[LDA] NaLi2CuTiSe4 in P-42m, -3% biaxial strain in the (001) plane, other dimensions held: theoretical E_gap = 1.50 eV
[r2SCAN+D3(BJ)] monoclinic Sc3InAl2N6 in Cm, monoclinic, (001) plane strained biaxially by +1.5%, remaining dimensions unchanged: effective mass of electrons = 0.51 m₀
[Vashishta (force field)] 24R-SiC in R3m, rhombohedral, -0.5% (0001) biaxial strain: volume = 10.3 Å3/atom; vs lab value: unstrained SiC (24-layer polytype, R3m): volume 10.37 Å³/atom (diffraction)
[PET-MAD-S 1.6 (machine-learned potential)] cubic RbMgF3: longitudinal sound speed in the polycrystalline material = 5.777 km s⁻¹, vt (polycrystal) = 3.474 km s⁻¹, θD from elastic constants = 482.2 K
[PBEsol] O3-NaRhO2 in R-3m, -1.5% biaxial strain in the (0001) plane: volume = 10.5 Å3/atom; vs lab value: unstrained NaRhO2 (R-3m): volume 10.75 Å³/atom (diffraction)
[PBEsol] trigonal Pb2SbBr in P3m1, trigonal (remark: doubtful: the gap is so narrow that the bands may be inverted): effective mass of electrons = 0.36 m₀
[HSE06@PBE] tetragonal RbAlF4 in P4/mmm, tetragonal: theoretical minimum vertical band gap = 9.822 eV
[revPBE] hexagonal Co5Ru3 in P-6m2, hexagonal: theoretical E_gap = 0.00 eV
[PBEsol] Ca6As2Cl3Br3 in Pmmm, -3% biaxial strain in the (001) plane: volume = 26.2 Å3/atom
[RPBE] Hf2NbO6 in P-3m1: theoretical E_gap = 0.00 eV
[PBE] YTlOSe in Pmm2, +1.6% biaxial strain in the (010) plane, other dimensions held: theoretical minimum vertical band gap = 1.383 eV
[r2SCAN+D3(BJ)] SrTl in Pm-3m, on the lattice of SrHg: electronic density of states near the Fermi level (within about 0.2 eV) = 0.485 states/eV per atom, Fermi velocity averaged over the Fermi surface = 8.894 10⁵ m/s
[PBEsol] triclinic NaH2As3O9 in P-1, triclinic, +0.5% (001) biaxial strain: effective mass of electrons = 0.51 m₀
[PW91] zinc-blende GaSb in F-43m: volume = 29.8 Å3/atom
[HSE03] orthorhombic ordered ZnS0.25Se0.5Te0.25 in Pmm2, orthorhombic: theoretical E_gap = 1.98 eV
[HSE03] monoclinic ordered AgBiS1.5Te1.5 in Cm, monoclinic: theoretical minimum vertical band gap = 0.575 eV
[PBE] pyrochlore Cd2Ta2O7 (remark: doubtful: it includes the strain energy of another functional's geometry): E_form = -2.21 eV per atom
[PBE] monoclinic Ce2Pt2CdPb in Cm, monoclinic, +1.5% (001) biaxial strain: largest local spin magnetic moment μ_spin = 0.670 μ_B, strain-induced change in total energy = 3.725 meV per atom, mean in-plane normal stress in the tension-positive convention = 1.607 GPa
[LDA] monoclinic ordered LiTa0.5Nb0.5O3 in C2, monoclinic, (001) plane strained biaxially by -2.25%, remaining dimensions unchanged: strain-induced change in total energy = 11.42 meV per atom, mean in-plane normal stress in the tension-positive convention = -7.486 GPa
[PBE] cubic double perovskite Ba2BiTaO6, +1% uniaxial strain parallel to [111]: theoretical minimum vertical band gap = 2.735 eV; vs lab value: Ba2BiTaO6 (R-3): band gap 3.2 eV (film, 40 nm, optical absorption)
[PBE+D3(BJ)] rhombohedral ordered BiSbSe1.5Te1.5 in R3m, rhombohedral: cell parameter a = 4.206 Å, c lattice constant = 58.29 Å, ρ = 7.147 g cm⁻³, mean NN distance = 2.982 Å, smallest first-neighbour distance of bismuth = 2.885 Å, maximum distance from Bi to its first-shell neighbors = 3.059 Å
[LDA (VWN)] tetragonal NaLiSe in P4/nmm, tetragonal: effective mass of electrons = 0.24 m₀
[LDA] trigonal ordered Zr0.5Ti0.5S2 in P-3m1, trigonal (remark: without LO-TO splitting): highest phonon wavenumber at q = 0 (without LO–TO splitting) = 376 cm⁻¹
[SevenNet-0 (machine-learned potential)] rhombohedral Mg4Zn3O7 in R-3m, rhombohedral, +1.5% uniaxial strain parallel to [1-100]: volume = 9.9 Å3/atom
[PBEsol] tetragonal In2AsBi in P-4m2, tetragonal: ρ = 8.320 g cm⁻³, mean NN distance = 2.908 Å, cell parameter a = 5.650 Å, c lattice constant = 3.211 Å, mean Bi-site bond distance (CN = 10) = 3.250 Å
[PET-MAD-S 1.6 (machine-learned potential)] rhombohedral HfSnO4 in R-3m, rhombohedral: volume = 10.8 Å3/atom
[GFN1-xTB (tight binding)] orthorhombic ordered In0.25Ga0.75P in Amm2, orthorhombic (remark: without LO-TO splitting): highest phonon wavenumber at q = 0 (without LO–TO splitting) = 337 cm⁻¹
[PBE+U] monoclinic V3GeO8 in C2, monoclinic: largest local spin magnetic moment μ_spin = 1.190 μ_B
[LDA] SrCaO2 in R-3m: bulk modulus B = 118 GPa
[HSEsol] orthorhombic ordered Ba0.5Sr0.5Hf0.5Ti0.5O3 in Pmm2, orthorhombic: theoretical minimum vertical band gap = 4.067 eV
[PBE+D3(BJ)] monoclinic Se5Te in C2, monoclinic, +3% (010) biaxial strain: maximum distance from Te to its first-shell neighbors = 2.686 Å, strain perpendicular to the (010) plane = -2.597 %
[LDA] TlGaSeTe in P4mm, at 4 GPa: theoretical E_gap = 0.00 eV